| Formula | Space group | System | Theory | Remark | Result | experiment |
|---|---|---|---|---|---|---|
| MgHfNiZn | F-43m | Cd substituting for Mg, 1 in 8 | r2SCAN meta-GGA | - | density of states within about 0.4 eV of the Fermi energy 0.486 states/eV per atom | - |
| ScRh2Si | I4/mmm, no. 139 | neutral Sc vacancy, supercell size: 32 atoms | HSE06 hybrid DFT | - | density of states within about 0.4 eV of the Fermi energy 0.248 states/eV per atom | - |
| SrPtAl3 | Fmm2, no. 42 | - | DFT-LDA | - | density of states within about 0.4 eV of the Fermi energy 0.476 states/eV per atom | - |
| CaIrO4 | P21/c | - | BEEF-vdW | - | density of states within about 0.4 eV of the Fermi energy 0.635 states/eV per atom; spin polarization ratio near the Fermi energy 20.56 %; maximum site-projected spin moment 0.473 μ_B | - |
| ordered Ta0.5Nb0.5W | P4/mmm, no. 123 | Ti on the Ta site, substitution level 1/8 | r2SCAN meta-GGA | - | density of states within about 0.4 eV of the Fermi energy 0.795 states/eV per atom | - |
| Ti2In | I4/mmm, no. 139 | Zr on the Ti site, substitution level 1/18 | AM05 | - | density of states within about 0.4 eV of the Fermi energy 1.016 states/eV per atom | - |
| YCu6O8Cl | Fm-3m | Ni substituting for Cu, 1 in 12 | r2SCAN meta-GGA | - | density of states within about 0.4 eV of the Fermi energy 0.465 states/eV per atom | - |
| Ta5Si3N | P63/mcm | V substituting for Ta (17-fold site), 5% V | r²SCAN+SOC | - | density of states within about 0.4 eV of the Fermi energy 0.376 states/eV per atom | - |
| SnGe11 | P1, no. 1 | Al on the Ge site (site 9 of 11), substitution level 1/33 | HSE06 hybrid DFT | - | density of states within about 0.4 eV of the Fermi energy 0.115 states/eV per atom | - |
| Cu2HgSnS3Te | Cm, no. 8 | Se on the S site (site 2 of 2), substitution level 1/12 | BEEF-vdW | - | density of states within about 0.4 eV of the Fermi energy 0.144 states/eV per atom | - |
| Mg2BiN | R-3m | neutral Mg-on-Bi antisite, 28-atom cell | DFT (PBEsol) | - | density of states within about 0.4 eV of the Fermi energy 0.157 states/eV per atom | - |
| L12 CrPt3 | Pm-3m, no. 221 | - | BEEF-vdW | - | density of states within about 0.4 eV of the Fermi energy 1.099 states/eV per atom; spin polarization ratio near the Fermi energy 58.36 %; maximum site-projected spin moment 2.722 μ_B | ordered moment 2.88 μB (for Cr, polarized neutron diffraction) |
| NbIr | P4/mmm | Zr substituting for Ir, 1 in 16 | HSE06 hybrid DFT | - | density of states within about 0.4 eV of the Fermi energy 0.531 states/eV per atom | - |
| Sn8Si7C | P1, no. 1 | neutral Si vacancy (site 3 of 7), supercell size: 32 atoms | HSE03 | - | density of states within about 0.4 eV of the Fermi energy 0.158 states/eV per atom | - |
| CaMg4Rh | Pmma, no. 51 | - | r²SCAN-L | - | density of states within about 0.4 eV of the Fermi energy 0.540 states/eV per atom | - |
| Ta4VMoC4 | P-1 | neutral C vacancy (next to 1 Mo, 3 Ta and 2 V), 30-atom cell | HSE06 hybrid DFT | - | density of states within about 0.4 eV of the Fermi energy 0.319 states/eV per atom | - |
| LaYCo4 | Pmmm | Rh substituting for Co (site 2 of 2), 1 in 16 | DFT (PBEsol) | - | density of states within about 0.4 eV of the Fermi energy 0.992 states/eV per atom; spin polarization ratio near the Fermi energy -49.29 %; total spin moment per cell 10.45 μ_B; maximum site-projected spin moment 0.879 μ_B | - |
| Ti3RhZn2 | P4mm, no. 99 | neutral C at an interstitial site, supercell size: 24 atoms | DFT (PBEsol) | - | density of states within about 0.4 eV of the Fermi energy 0.814 states/eV per atom | - |
| ScPt12Sn3 | P4/mmm, no. 123 | neutral H at an interstitial site, supercell size: 32 atoms | r²SCAN+D3(BJ) | - | density of states within about 0.4 eV of the Fermi energy 0.351 states/eV per atom | - |
| Hf2ZrC2N | P3m1, no. 156 | - | r2SCAN meta-GGA | - | density of states within about 0.4 eV of the Fermi energy 0.162 states/eV per atom | - |
| Ta5GaB2 | Fmmm, no. 69 | C on the B site, substitution level 1/8 | rMS-RPBEl | - | density of states within about 0.4 eV of the Fermi energy 0.432 states/eV per atom | - |
| Rh5GaS8 | I-4m2, no. 119 | - | MS-B86bl | - | density of states within about 0.4 eV of the Fermi energy 0.581 states/eV per atom | - |
| hexagonal NbB2 | - | P on the B site, substitution level 1/16 | DFT (PBEsol) | - | density of states within about 0.4 eV of the Fermi energy 0.379 states/eV per atom | - |
| VCo3 | Pm-3m, no. 221 | Cd on the Co site, substitution level 1/24 | DFT-LDA | - | density of states within about 0.4 eV of the Fermi energy 1.018 states/eV per atom | - |
| W3VS7Se | Pm, no. 6 | - | r²SCAN+D3(BJ) | - | density of states within about 0.4 eV of the Fermi energy 0.272 states/eV per atom | - |
| ZrTiIr2Co2Zn2 | P-4m2, no. 115 | Ta on the Ti site, substitution level 1/4 | DFT-LDA | doubtful: the average over energy may be far from the value at the Fermi level itself, and can even change the other way | density of states within about 0.4 eV of the Fermi energy 0.481 states/eV per atom | - |
| Sc3Ni8In | P3m1 | neutral Ni vacancy (site 1 of 4), 36-atom cell | DFT (PBEsol) | - | density of states within about 0.4 eV of the Fermi energy 0.817 states/eV per atom | - |
| YB6 | Pm-3m, no. 221 | Pb on the Y site, substitution level 1/8 | DFT (PBEsol) | - | density of states within about 0.4 eV of the Fermi energy 0.124 states/eV per atom | - |
| TiNbCo6 | P-6m2, no. 187 | - | r2SCAN meta-GGA | - | density of states within about 0.4 eV of the Fermi energy 1.040 states/eV per atom | - |
| ReTe2 | Pa-3, no. 205 | - | r2SCAN meta-GGA | - | density of states within about 0.4 eV of the Fermi energy 1.058 states/eV per atom | - |
| Mg2Ti4CN | P-3m1 | - | AM05 | - | density of states within about 0.4 eV of the Fermi energy 0.736 states/eV per atom | - |
| Nb2GaC | R3m, no. 160 | - | MS-PBEl | - | density of states within about 0.4 eV of the Fermi energy 0.355 states/eV per atom | - |